{"compound": "Y2PtAs2", "space_group": "P63mc", "system": "(10-10) surface, 14.7 Å film", "method": "r2SCAN", "mean density of states in a window of roughly ±0.2 eV centred on EF [states/eV per atom]": 0.201}
{"compound": "RhIn₂(101)", "space_group": "#140", "system": "4.3 Å thick layer", "method": "PBEsol", "calculated Eg [eV]": 0.00}
{"compound": "Hf₂ZrCrN₄", "space_group": "#47", "method": "r2SCAN", "polycrystalline longitudinal sound velocity [km s⁻¹]": 6.790, "aggregate shear-wave velocity VS [km s⁻¹]": 3.970, "elastic Debye temperature θD [K]": 585.8}
{"compound": "RuPdGeSi", "space_group": "#31", "method": "SevenNet-l3i5 (machine-learned potential)", "remark": "without LO-TO splitting", "highest optical phonon frequency at Γ [cm-1]": 362}
{"compound": "Ga2AlAs3", "space_group": "F222", "method": "PBEsol", "formation energy per atom [eV atom⁻¹]": -0.06}
{"compound": "La₅YSb₆", "space_group": "#12", "method": "PET-OMAD-S (machine-learned potential)", "formation energy per atom [eV atom⁻¹]": -1.09}
{"compound": "BaIn₃Bi", "system": "thin (100)-oriented layer, roughly 7 Å in thickness, outermost In sites occupied by Pb", "method": "r2SCAN", "work function [eV]": 3.31}
{"compound": "HfSe₃", "space_group": "#11", "method": "r2SCAN+rVV10", "lattice parameter a [Å]": 5.405, "length of lattice vector b [Å]": 3.727, "unit-cell parameter c [Å]": 9.460, "measured": "a = 5.379 Å (295 K, powder X-ray diffraction, on the paper's own axes)"}
{"compound": "Pt₄SSe₆Te", "space_group": "#1", "system": "As_S, on 1 of 4 sublattice sites", "method": "HSE06", "mean density of states in a window of roughly ±0.4 eV centred on EF [states/eV per atom]": 0.106}
{"compound": "TiSi₃O₈", "space_group": "#143", "system": "B_Si (site 2 of 3), on 1 of 9 sublattice sites", "method": "WC", "total spin moment per cell [Bohr magnetons]": 1, "highest spin magnetic moment among all atomic sites [Bohr magnetons]": 0.211}
{"compound": "NaAgF₆", "space_group": "#148", "system": "Mg_Na, on 1 of 4 sublattice sites", "method": "PET-OMat-S (machine-learned potential)", "ΔE_sub [eV]": -3.63}
{"compound": "RuZn₄Cd₂", "space_group": "#139", "method": "HSE06", "calculated Eg [eV]": 0.00}
{"compound": "Nb₃WMn₈", "space_group": "#156", "system": "Cu_Mn (site 2 of 4), on 1 of 24 sublattice sites", "method": "r2SCAN", "lattice parameter a [Å]": 4.742, "unit-cell parameter c [Å]": 7.842, "mean dopant–neighbour distance over the 6 closest atoms [Å]": 2.422, "volume change per atom [%]": 0.115}
{"compound": "AlB2-type HfB2", "space_group": "P6/mmm", "system": "neutral O interstitial, 24-atom cell, Hf-rich", "method": "PBEsol", "E_form [eV]": 2.05}
{"compound": "YMn₃Al₃GaO₁₂", "space_group": "#148", "method": "HSE06", "remark": "not the ground state", "mean atomic volume [Å³/atom]": 9.3}
{"compound": "Mg₂Pd₂Ga₃", "system": "thin (001)-oriented layer, slab thickness of about 12 Å, indexed in the ordered cell, Ga atoms nearest the surface replaced with Al", "method": "HSE12s", "work function [eV]": 3.81}
{"compound": "MgSc₂Sn", "space_group": "#123", "system": "V_Mg (q = 0), 32-atom supercell, referenced to the pure elements", "method": "SevenNet-0 (machine-learned potential)", "E_form [eV]": 0.61}
{"compound": "Ta₂WB₂(100)", "space_group": "#127", "system": "15.2 Å thick layer", "method": "PBEsol", "calculated Eg [eV]": 0.00}
{"compound": "NaBeAs", "space_group": "#194", "system": "Pb_Na, on 1 of 8 sublattice sites", "method": "TASK", "total spin moment per cell [Bohr magnetons]": 0.997, "highest spin magnetic moment among all atomic sites [Bohr magnetons]": 0.181}
{"compound": "FeIr₂Ni₈", "space_group": "#12", "method": "PBEsol", "polycrystalline longitudinal sound velocity [km s⁻¹]": 5.643, "aggregate shear-wave velocity VS [km s⁻¹]": 3.001, "elastic Debye temperature θD [K]": 446.0}
{"compound": "Sb4CuNiC2S4", "space_group": "Cm", "method": "PBEsol", "formation energy per atom [eV atom⁻¹]": 0.35}
{"compound": "Zr₃Ag₅(110)", "space_group": "#123", "system": "7.1 Å thick layer", "method": "r2SCAN", "mean nearest-neighbour distance [Å]": 2.870, "film thickness (nucleus to nucleus) [Å]": 4.764, "smallest interatomic separation [Å]": 2.822}
{"compound": "Ca2Pd2Au3", "space_group": "C2/m", "method": "PBEsol", "elastic Debye temperature θD [K]": 210.4}
{"compound": "cubic TiS₂", "space_group": "#227", "method": "HSE06", "calculated energy of the lowest unoccupied state relative to the highest occupied state [eV]": 0.015}
{"compound": "Y₄AlSe₂", "space_group": "#63", "method": "r2SCAN", "lattice parameter a [Å]": 4.007, "length of lattice vector b [Å]": 13.37, "unit-cell parameter c [Å]": 13.81, "mass per unit volume [g/cm³]": 4.850, "mean nearest-neighbour distance [Å]": 2.841, "smallest interatomic separation [Å]": 2.804}
{"compound": "Pd6Zn2B", "space_group": "Fm-3m", "system": "(111) surface, 4.6 Å film", "method": "PBEsol", "γ_surf [J m-2]": 1.56}
{"compound": "W₄Mo₃(001)", "space_group": "#12", "system": "10.4 Å thick layer", "method": "r2SCAN", "γ_surf [J m-2]": 4.03}
{"compound": "MnCoGe(101̄0)", "space_group": "#194", "system": "10.4 Å thick layer", "method": "PBEsol", "mean density of states in a window of roughly ±0.2 eV centred on EF [states/eV per atom]": 0.875, "spin polarization near EF [%]": -16.10, "highest spin magnetic moment among all atomic sites [Bohr magnetons]": 2.678}
{"compound": "K₂InBiBr₆", "space_group": "#146", "system": "Ti_Bi, on 1 of 4 sublattice sites", "method": "PBEsol", "total spin moment per cell [Bohr magnetons]": 1, "highest spin magnetic moment among all atomic sites [Bohr magnetons]": 0.881}
{"compound": "VCo2Si3", "space_group": "R3m", "system": "(11-20) surface, 7.5 Å film", "method": "HSE06", "mean density of states in a window of roughly ±0.2 eV centred on EF [states/eV per atom]": 0.370}
{"compound": "Pb₆SeTe₅", "space_group": "#47", "system": "V_Te (q = 0) (site 3 of 3), 24-atom supercell, referenced to the pure elements", "method": "r2SCAN+rVV10", "remark": "doubtful: it includes the strain energy of another functional's geometry", "E_form [eV]": 2.53}
{"compound": "Sr₂TiPtO₆", "space_group": "#87", "system": "Bi_Pt, on 1 of 4 sublattice sites", "method": "r2SCAN", "lattice parameter a [Å]": 5.575, "unit-cell parameter c [Å]": 8.033, "mean dopant–neighbour distance over the 6 closest atoms [Å]": 2.143, "volume change per atom [%]": 3.236}